DFT results

Formula & Space group & System & Method & Calculated band gap [eV] & measured \\
\hline
TaZrTe4 & P2/m & on the lattice of TaPtTe4 & DFT (LDA) & 0.00 & - \\
cubic BaSrTi$_{2}$O$_{6}$ (BST 50/50) & Fm-3m & +1.5% strain along the [111] axis, no transverse cell relaxation & DFT-PBEsol & 1.76 & Ba0.5Sr0.5TiO3 (alloy, Pm-3m): optical gap 3.05 eV (film, spin-coated at 5500 rpm on Si, annealed at 850 C, Tauc plot from reflectance) \\
orthorhombic RuB$_{2}$ (ruthenium diboride) & Pmmn & ε_[001] = -1%, uniaxial & DFT-r2SCAN & 0.00 & unstrained RuB2 (Pmmn): band gap 0 eV (a metal, no gap) \\
orthorhombic W$_{3}$Ta$_{3}$PtAg & Pmmm & biaxially strained by -2.25% in the (001) plane, cell otherwise fixed & DFT-PBEsol & 0.00 & - \\